T′-CuLa₂O₄ (space group I4/mmm, no. 139) by GGA-PBEsol → DOS within ~0.2 eV of EF 0.143 states/eV per atom
CuAu (space group Pm3̄m, no. 221), in the PdCu lattice by GGA-PBEsol → DOS within ~0.2 eV of EF 0.280 states/eV per atom, Fermi velocity averaged over the Fermi surface 11.44 10⁵ m/s, C11 265.3 GPa, C12 266.2 GPa, C44 127.5 GPa
Co₂RuNb (space group I4/mmm, no. 139) by r²SCAN → DOS within ~0.2 eV of EF 0.731 states/eV per atom, Fermi velocity averaged over the Fermi surface 3.425 10⁵ m/s
Ti₂TaC (space group Cmmm, no. 65) by GGA-PBEsol → DOS within ~0.2 eV of EF 0.761 states/eV per atom, Fermi velocity averaged over the Fermi surface 2.584 10⁵ m/s, Hill-averaged shear modulus GH 62.43 GPa, E_Hill 165.4 GPa, VRH Poisson's ratio 0.325, vL (polycrystal) 5.309 km s⁻¹
FeLa₂MgO₆ (space group C2/m, no. 12), at 6 GPa by SCAN → DOS within ~0.2 eV of EF 0.413 states/eV per atom, DOS spin polarization near EF -100 %, largest single-site spin moment (m_max) 1.646 μB
Ag₄NiSc₅ (space group P4/mmm, no. 123) by optB86b-vdW → DOS within ~0.2 eV of EF 0.870 states/eV per atom
NdCuO3 (space group Pm-3m) by GGA-PBEsol → DOS within ~0.2 eV of EF 1.752 states/eV per atom, DOS spin polarization near EF 87.82 %, largest single-site spin moment (m_max) 2.837 μB
W₂B (space group I4/mcm, no. 140) by DFT-LDA → DOS within ~0.2 eV of EF 0.592 states/eV per atom
Ag₄Pd₃Sr₂ (space group Fmmm, no. 69) by MS-B86bl → DOS within ~0.2 eV of EF 0.311 states/eV per atom
Sc4AsS4 (space group C2/m) by HSE → DOS within ~0.2 eV of EF 0.214 states/eV per atom
Sc₂Si₃ (space group Immm, no. 71) by optPBE-vdW → DOS within ~0.2 eV of EF 0.258 states/eV per atom
SnAuCu (space group R3̄m, no. 166) by WC → DOS within ~0.2 eV of EF 0.343 states/eV per atom
Al2B2N3As (space group P3m1), on the lattice of Ga2B2N3As by rev-vdW-DF2 → DOS within ~0.2 eV of EF 0.210 states/eV per atom
CoTe (space group P4/nmm, no. 129) by DFT-LDA → DOS within ~0.2 eV of EF 1.081 states/eV per atom, Fermi velocity averaged over the Fermi surface 2.699 10⁵ m/s
Pd₄AuSc (space group F4̄3m, no. 216) by GGA-PBEsol (remark: doubtful) → DOS within ~0.2 eV of EF 0.608 states/eV per atom
Ag₆Au₂Mn (space group P1̄, no. 2), uniaxially strained by +2% along [100], zero transverse strain by HISS → DOS within ~0.2 eV of EF 0.241 states/eV per atom, DOS spin polarization near EF -5.73 %, largest single-site spin moment (m_max) 4.652 μB
SnMn₃ (space group P6₃/mmc, no. 194), at 6 GPa by GGA-PBEsol → DOS within ~0.2 eV of EF 1.156 states/eV per atom, DOS spin polarization near EF 34.36 %, largest single-site spin moment (m_max) 1.596 μB, spin-orbit-induced magnetic anisotropy energy (positive for an easy axis) -0.101 meV atom⁻¹, E_MCA/V (easy axis positive) -1.264 MJ/m³, orbital magnetic moment of the most magnetic element 0.018 μB [measured: SnMn3 (P63/mmc) at ambient pressure: ordered moment = 3 μB (for Mn, by neutron diffraction)]
Cu₇Ge (space group Fm3̄m, no. 225) by DFT-LDA (remark: doubtful) → DOS within ~0.2 eV of EF 0.283 states/eV per atom
NdRh3B (space group Pm-3m) by WC (remark: doubtful) → DOS within ~0.2 eV of EF 3.690 states/eV per atom, DOS spin polarization near EF 88.50 %
Ga₃PdAgRhY₃ (space group P6̄, no. 174), under uniaxial strain of -0.75% in the [112̄0] direction by HSE → DOS within ~0.2 eV of EF 0.663 states/eV per atom, strain energy per atom 0.534 meV atom⁻¹, axial stress under uniaxial loading (tensile positive) -0.365 GPa
ordered W₀.₅Mo₀.₅Pt (space group Cmmm, no. 65) by BEEF-vdW → DOS within ~0.2 eV of EF 0.862 states/eV per atom, Fermi velocity averaged over the Fermi surface 3.706 10⁵ m/s, Hill-averaged shear modulus GH 140.4 GPa, E_Hill 358.9 GPa, VRH Poisson's ratio 0.279, vL (polycrystal) 5.070 km s⁻¹
PbAu₃Ag (space group C2/c, no. 15) by r²SCAN (remark: doubtful: it relaxed to a cell whose proportions differ from the given one's by over 8%) → DOS within ~0.2 eV of EF 0.253 states/eV per atom
ordered PtSi₀.₂₅Ge₀.₇₅ (space group R3m, no. 160), in the Sn₄SiGe₃ lattice by MS1 (remark: doubtful: a control may not isolate what it is meant to, or may not be quite as described) → DOS within ~0.2 eV of EF 0.297 states/eV per atom
Sn₄CuAu₂ (space group R3̄m, no. 166) by WC → DOS within ~0.2 eV of EF 0.407 states/eV per atom
Ag₅Mn (space group Cmmm, no. 65) by DFT-LDA → DOS within ~0.2 eV of EF 0.421 states/eV per atom, DOS spin polarization near EF -31.96 %, largest single-site spin moment (m_max) 4.048 μB
TiBaP₂ (space group P4/nmm, no. 129) by DFT-LDA → DOS within ~0.2 eV of EF 0.116 states/eV per atom
Ru₃ZrN₄ (space group Cmmm, no. 65), at 3 GPa by GGA-PBEsol → DOS within ~0.2 eV of EF 0.905 states/eV per atom
SrAuSi2 (space group Cmcm) by GGA-PBEsol → DOS within ~0.2 eV of EF 0.365 states/eV per atom
NiPtRu₄ (space group P3m1, no. 156) by r²SCAN → DOS within ~0.2 eV of EF 0.946 states/eV per atom
La₄As₂SSe₂ (space group C2/m, no. 12), under uniaxial strain of +1% in the [010] direction by r²SCAN → DOS within ~0.2 eV of EF 0.305 states/eV per atom, strain energy per atom 0.505 meV atom⁻¹, axial stress under uniaxial loading (tensile positive) 0.626 GPa
RuCuCe₂Si₂ (space group P4̄m2, no. 115), biaxially strained by +1.5% in the (001) plane by PBEsol+SOC → DOS within ~0.2 eV of EF 2.292 states/eV per atom, largest single-site spin moment (m_max) 0.471 μB, maximum absolute site-resolved orbital moment m_orb 0.285 μB
body-centered cubic Sr, biaxially strained by -1.5% in the (111) plane by r²SCAN → DOS within ~0.2 eV of EF 1.440 states/eV per atom, Fermi velocity averaged over the Fermi surface 2.808 10⁵ m/s, strain energy per atom 2.593 meV atom⁻¹, mean in-plane normal stress in the tension-positive convention -0.464 GPa